Calculations on Li3BiO3 (R-3) with r2SCAN yield a crystallographic density Dx of 5.08 g/cm3, a signed distance to the hull of all other phases (positive above) of 42 meV atom⁻¹ and a cohesive energy per atom of 3.97 eV/atom.
As measured, KCu3Te2 (C2/m) has a volume of 23.66 Å³/atom (diffraction). Calculations on KCu3Te2 (R-3m) (no spin) with HSE06+D3 yield an atomic volume of 21.6 Å3/atom.